How well do first-principles methods describe δ-YH2 (Fm-3m)?

Young's modulus
- calculated, DFT (PBEsol): 131.3 GPa
- calculated, PET-MAD-S 1.6 (machine-learned potential): 115.9 GPa
- calculated, r2SCAN meta-GGA: 142 GPa
- calculated, optB88-vdW: 138.4 GPa
- calculated, MACE-MPA-0 (machine-learned potential): 151.4 GPa
- calculated, DFT-LDA: 134.9 GPa
- lab: 139 GPa (polycrystal, resonant ultrasound spectroscopy)

Shear modulus
- calculated, DFT (PBEsol): 52.53 GPa
- calculated, r2SCAN meta-GGA: 58 GPa
- calculated, DFT-LDA: 53.71 GPa
- calculated, PET-MAD-S 1.6 (machine-learned potential): 47.21 GPa
- calculated, MACE-MPA-0 (machine-learned potential): 61.5 GPa
- calculated, optB88-vdW: 55.43 GPa
- lab: 56.6 GPa (polycrystal, resonant ultrasound spectroscopy)

Volume
- calculated, MS2: 11.63 Å³/atom
- calculated, PET-OMAD-S (machine-learned potential): 11.39 Å³/atom
- calculated, B3LYP: 11.92 Å³/atom
- calculated, HISS: 11.62 Å³/atom
- calculated, HSE06+D3: 11.18 Å³/atom
- calculated, DFT-LDA: 11.15 Å³/atom
- calculated, PET-OMATPES (a learned potential that was trained on r2SCAN), at its own relaxed structure and not DFT's: 11.74 Å³/atom
- calculated, HSE06 hybrid DFT: 11.65 Å³/atom
- calculated, PBE0: 11.65 Å³/atom
- calculated, DFT (PBE): 11.76 Å³/atom
- calculated, r2SCAN+SOC: 11.72 Å³/atom
- calculated, r2SCAN meta-GGA: 11.73 Å³/atom
- calculated, DFT (PBEsol): 11.4 Å³/atom
- calculated, rev-vdW-DF2: 11.7 Å³/atom
- lab: 12.02 Å³/atom (diffraction)